Calculated properties

With r2SCAN+rVV10, we obtain for ScNiP in Pnma a volume of 13.7 Å³ per atom.

With r²SCAN, we obtain for SrBi3 in I4/mmm a volume of 32.6 Å³ per atom.

Calculations on Li2ZnO2 in P-4m2 with HSE06 yield a volume of 9.5 Å³ per atom.

Calculations on Ba2VN3 in Cc with r2SCAN+rVV10 yield a volume of 18.1 Å³ per atom.

Calculations on Ba(BrO3)2 in Cm with optB86b-vdW yield a volume of 19.0 Å³ per atom. In experiments on Ba(BrO3)2 (C2/c), the volume is 17.99 Å³/atom (diffraction).

With r²SCAN, we obtain for Hg2WO4 in P2/c a volume of 19.4 Å³ per atom.

With r²SCAN, we obtain for Zr5Ge3B in P63/mcm a volume of 18.0 Å³ per atom.

With vdW-DF-cx, we obtain for Hg3SiS2F6 in P-3m1 a volume of 17.9 Å³ per atom.

Calculations on TlBC4N4 in I41/a with r²SCAN yield a volume of 17.8 Å³ per atom.

Calculations on CsK2As7P4 in P1 with r2SCAN+rVV10 yield a volume of 30.1 Å³ per atom.

With r²SCAN, we obtain for I2O5 in Cm a volume of 18.3 Å³ per atom.

With r²SCAN, we obtain for MgNi2Sb in Fm-3m a volume of 14.3 Å³ per atom. When it is measured, the volume is 13.84 Å³/atom (diffraction).

Calculations on BaTaO3 in Pm-3m with r²SCAN yield a volume of 13.7 Å³ per atom.

Calculations on CsNb2HO5 in I41md with r²SCAN yield a volume of 15.9 Å³ per atom.

Calculations on BaAl2Si2O8 in P21/c with r²SCAN yield a volume of 14.4 Å³ per atom. Experimentally, BaAl2Si2O8 (P21/c) has a volume of 14.31 Å³/atom (diffraction).

Calculations on Eu3MgSi2O8 in P-3 with r²SCAN yield a volume of 12.7 Å³ per atom.

With r²SCAN, we obtain for BaPd2P2 in P4/mmm a volume of 20.9 Å³ per atom.

With r²SCAN, we obtain for AcRu2Ge2 in I4/mmm a volume of 19.8 Å³ per atom.

With PBEsol, we obtain for Mg2Pt in I4/mcm a volume of 18.6 Å³ per atom.

With r²SCAN, we obtain for SmHfN2 in R-3m a volume of 13.5 Å³ per atom.

With PBE, we obtain for Cs2AuC6 in P-3m1 a volume of 20.1 Å³ per atom.

With r2SCAN+rVV10, we obtain for CsInH4 in I-42m a volume of 23.7 Å³ per atom.

With PBEsol, we obtain for Lu4S5 in I4/m a volume of 20.6 Å³ per atom.

With r²SCAN, we obtain for double perovskite Ca2MgWO6 a volume of 11.6 Å³ per atom. In experiments on Ca2MgWO6 (P21/c), the volume is 11.60 Å³/atom (293 K, diffraction).

Calculations on Zr2Te3Cl8 in C2 with HSE06+D3 yield a volume of 30.7 Å³ per atom.

With r2SCAN+rVV10, we obtain for ZnC2 in P-6m2 a volume of 11.0 Å³ per atom.

With r²SCAN, we obtain for La4PdTl12 in I4/mmm a volume of 28.6 Å³ per atom.

With r²SCAN, we obtain for SrNiSi3 in I4mm a volume of 17.0 Å³ per atom.

With r2SCAN+D4, we obtain for MoP2Se2 in P63/mmc a volume of 20.9 Å³ per atom.

Calculations on NbSeBr in R3m with r2SCAN+D4 yield a volume of 22.7 Å³ per atom.

With r2SCAN+rVV10, we obtain for DySCl in Pmmn a volume of 26.3 Å³ per atom.

With HSE06, we obtain for Tl2SrO2 in P-3m1 a volume of 21.8 Å³ per atom.